{"compound": "orthorhombic Co1 Y3", "space_group": "Pnma", "method": "r²SCAN", "elongation of the equilibrium crystal habit": 1.09, "Wulff shape flatness": 1.11, "percentage of total facet area from the dominant form in the equilibrium morphology [%]": 23, "⟨γ⟩_Wulff [J/m²]": 1.06, "formation energy of a 5-nanometer particle [eV atom⁻¹]": 0.189, "equilibrium crystal shape (ECS) sphericity Ψ": 0.96}
{"compound": "MgF2", "space_group": "Pbca", "system": "(111) surface", "method": "r²SCAN", "γ_surf [J/m²]": 0.74}
{"compound": "tetragonal Mg1 N2 Sn1", "space_group": "I4_1/amd", "method": "HSE", "E_f [eV atom⁻¹]": -0.26}
{"compound": "trigonal Ir1 Pt2", "space_group": "P-3m1", "method": "r²SCAN", "E_f [eV atom⁻¹]": 0.06}
{"compound": "orthorhombic O1 Sc1", "space_group": "Pmmn", "system": "B at an interstitial site", "method": "GGA-PBEsol", "binding energy of a single interstitial B atom [eV]": -1.16, "excess volume of the cell with one added B atom over the pristine cell [Å³]": 6.2, "net cell magnetic moment change ΔM for one added B atom [Bohr magnetons]": 0.00}
{"compound": "CsAuSnS3", "space_group": "C2/m", "method": "r2SCAN+rVV10", "donor level depth EC − ED (hydrogenic model) [meV]": 200.2, "donor Bohr radius [Å]": 4.41, "static relative permittivity εr screening a point charge": 8.3}
{"compound": "orthorhombic CaHfO3", "method": "a hybrid's calculation of manganese's light (HSE06 ΔSCF on r2SCAN+U's structure, scaled to measurement)", "Mn²⁺ emission energy [eV]": 1.984}
{"compound": "hexagonal Ca1 Pb1 Zn1", "space_group": "P6_3/mmc", "method": "r²SCAN", "magnetization M [μB per atom]": 0.00}
{"compound": "orthorhombic Dy1 Ga1 Pd2", "space_group": "Pnma", "method": "r²SCAN", "V/N [Å^3/atom]": 18.1}
{"compound": "Cu3GaO6", "space_group": "C2/m", "method": "r²SCAN", "magnetization M [μB per atom]": 0.00}
{"compound": "Ta2NbRe", "space_group": "Fm-3m", "method": "r²SCAN", "V/N [Å^3/atom]": 16.9}
{"compound": "tetragonal Ag1 Bi2 Ho1", "space_group": "P4/nmm", "method": "r2SCAN+rVV10", "G [GPa]": 27, "Young's modulus E [GPa]": 73}
{"compound": "orthorhombic Cd1 Mg4 Se5", "space_group": "Cmc2_1", "method": "r2SCAN+rVV10", "V/N [Å^3/atom]": 26.5}
{"compound": "monoclinic Ba2 O6 Sr1 W1", "space_group": "C2/m", "method": "HSE", "computed minimum direct energy gap [eV]": 4.45, "bandgap calculated with spin–orbit coupling (SOC) [eV]": 4.30}
{"compound": "In2SeS2", "space_group": "I41md", "method": "r2SCAN+rVV10", "magnetization M [μB per atom]": 0.00}
{"compound": "orthorhombic Al1 Cu1 Se1 Te1", "space_group": "I2_12_12_1", "method": "r2SCAN+rVV10", "computed bandgap [eV]": 1.18}
{"compound": "cubic Bi4 Cu3 La3", "space_group": "I-43d", "system": "Mg at an interstitial site", "method": "a hydrogen-like model (on r2SCAN+rVV10's band mass)", "remark": "a hydrogen-like estimate", "deepest defect level measured from the nearest band edge [eV]": 0.02}
{"compound": "trigonal In1 Sb1 Sn1", "space_group": "P3m1", "system": "B at an interstitial site", "method": "r2SCAN+rVV10", "binding energy of a single interstitial B atom [eV]": -1.76, "excess volume of the cell with one added B atom over the pristine cell [Å³]": 9.9, "net cell magnetic moment change ΔM for one added B atom [Bohr magnetons]": 0.00}
{"compound": "(100) monoclinic Bi1 Cs1 S4 Si1 surface", "space_group": "P2_1/c", "method": "r²SCAN", "γ_surf [J/m²]": 0.15}
{"compound": "MgCd4Se5", "space_group": "I-4", "method": "r2SCAN+rVV10", "donor level depth EC − ED (hydrogenic model) [meV]": 23.1, "donor Bohr radius [Å]": 34.5, "static relative permittivity εr screening a point charge": 9.0}
{"compound": "Ag3NSeO3", "space_group": "R3c", "method": "r²SCAN", "E_f [eV atom⁻¹]": -0.10}
{"compound": "monoclinic Bi1 Hf2", "space_group": "C2/m", "method": "r²SCAN", "E_f [eV atom⁻¹]": -0.21}
{"compound": "tetragonal Ag1 Sr2 Zn7", "space_group": "P-4m2", "system": "neutral Zn vacancy defect, Zn-rich", "method": "r2SCAN+rVV10", "defect formation enthalpy ΔHf [eV]": 0.48}
{"compound": "Zr16GaSi7", "space_group": "I422", "method": "r²SCAN", "B0 [GPa]": 129}